Task: estimate the M06 result for Ca5Se4Te in I4/m (-2% biaxial strain in the (001) plane).
Answer: theoretical minimum direct energy gap 4.142 eV

Q: What does hybrid DFT (HSE06) give for Zn2SnSiBiAs3 in P1, no. 1?
A: The formation energy per atom is -0.15 eV/atom.

In the lab, unstrained SiC (P63mc) shows a volume of 10.34 Å³/atom (diffraction).
Q: What does EDIP (force field) give for 2H-SiC (+1.6% uniaxial strain along [1-100])?
A: The atomic volume is 10.5 Å³/atom.

Task: estimate the DFT (PBEsol) result for NbRu7 in Cmm2.
Answer: K_0 319 GPa

Q: What does rVV10 give for Y3BiSe4F4 in P3m1, no. 156?
A: The atomic volume is 19.9 Å³/atom.

Task: estimate the hybrid DFT (HSE06) result for Cd5HgS4Se2 in P-3m1, no. 164 (remark: doubtful).
Answer: theoretical minimum direct energy gap 0.420 eV

Task: estimate the vdW-DF2 result for Sr2AuO2Cl in R-3m, no. 166 (on the lattice of Sr2AuO2Br).
Answer: theoretical bandgap energy 2.52 eV

Q: What does DFT (PBEsol) give for BaMg2O3 in Immm?
A: The maximum first-shell bond length around magnesium is 2.105 Å.

Q: What does r²SCAN+D3(BJ) give for 1T-HfTe2 in P-3m1?
A: The atomic volume is 30.8 Å³/atom.

Experiment gives VB2 (P6/mmm) a volume of 7.93 Å³/atom (295 K, diffraction).
Task: estimate the SG4 result for AlB2-type VB2 in P6/mmm.
Answer: atomic volume 7.7 Å³/atom

Q: What does DFT (r2SCAN) give for K2Na2ThS4 in C2/m, no. 12 (remark: doubtful)?
A: The hole effective mass (harmonic mean over directions) is 3.505 m₀.

Task: estimate the HISS result for Sn4SSe2Te in C2/m, no. 12 (on the lattice of Pb4SSe2Te).
Answer: theoretical bandgap energy 0.17 eV

Task: estimate the HSE12s result for SrSnNb2O8 in C2/m, no. 12 (remark: without LO-TO splitting).
Answer: highest optical phonon frequency at Γ 960 cm^-1

Task: estimate the rMGGAC result for CdBiO2I in I4mm, no. 107.
Answer: median energy of optical transitions 6.255 eV

Q: What does r²SCAN+rVV10 give for Pb3Sn2Se2Te3 in Imm2, no. 44?
A: The formation energy per atom is -0.46 eV/atom.

Task: estimate the rev-vdW-DF2 result for Fe2Ta2TeSe5 in Pm, no. 6 (remark: not the ground state).
Answer: electronic density of states near the Fermi level (within about 0.4 eV) 0.646 states/eV per atom, spin polarization ratio near the Fermi energy -30.52 % and largest local spin magnetic moment μ_spin 2.353 μB